First-principles data

r²SCAN+D3(BJ) run on PbF4 in I-43m (remark: doubtful: two programs disagree under rev-vdW-DF2) finished: V/N = 13.7 Å³/atom; vs expt.: PbF4 (I4/mmm): volume = 14.48 Å³/atom (diffraction)
rVV10 run on chlorine in Pbca, #61, under an applied pressure of 2 GPa (remark: doubtful: it relaxed to a cell whose proportions differ from the given one's by over 8%) finished: V/N = 23.5 Å³/atom; vs expt.: Cl (Cmce) at ambient pressure: volume = 29.05 Å³/atom (diffraction)
BEEF-vdW run on MgPbSnS3 in P3m1, #156 finished: V/N = 23.8 Å³/atom
HSE12s run on ScAu2Zn in Fm-3m, #225 finished: V/N = 17.6 Å³/atom
LAK run on ordered Nb0.5Ta0.5Ir3 in P-6m2, #187 finished: V/N = 15.3 Å³/atom
r²SCAN+D3(BJ) run on Pd7Cd in Fm-3m finished: V/N = 15.1 Å³/atom
MACE-MPA-0 (machine-learned potential) run on MgCd4Zn3S8 in P3m1, -0.8% uniaxial strain along [0001] finished: V/N = 23.5 Å³/atom
r²SCAN+D3(BJ) run on C6NH6Br3 in P21/m, -2% biaxial strain in the (001) plane finished: V/N = 13.4 Å³/atom; vs expt.: unstrained C6NH6Br3 (P21/m): volume = 14.00 Å³/atom (133 K, diffraction)
DFT (PBEsol) run on calcium tellurate in I41/a, #88 finished: V/N = 13.0 Å³/atom; vs expt.: CaTeO4 (Pna21): volume = 16.87 Å³/atom (293 K, diffraction)
PET-OMat-S (machine-learned potential) run on CoNiZrSi2 in F222, #22 finished: V/N = 13.7 Å³/atom
rVV10 run on C7H10O5 in P1, #1, under an applied pressure of 2 GPa finished: V/N = 7.6 Å³/atom; vs expt.: C7H10O5 (P1) at ambient pressure: volume = 8.71 Å³/atom (100 K, diffraction)
r²SCAN+D3(BJ) run on silicon monosulfide in Imma, #74 finished: V/N = 23.6 Å³/atom
SevenNet-l3i5 (machine-learned potential) run on Ni7Ge in P-6m2, +1.2% biaxial strain in the (0001) plane finished: V/N = 11.3 Å³/atom
DFT (r2SCAN) run on Zr2NiSi in Amm2 finished: V/N = 17.4 Å³/atom
MACE-MPA-0 (machine-learned potential) run on InGaNSb in P3m1, #156, under an applied pressure of 6 GPa finished: V/N = 19.0 Å³/atom
DFT (r2SCAN) run on ordered Zr0.5Ti0.5Co in P4/mmm, #123, P4/mmm ordering, 33% unlike pairs (remark: doubtful: the cells may be in different spin or electronic states, so their differences needn't come from the stated change) finished: V/N = 14.2 Å³/atom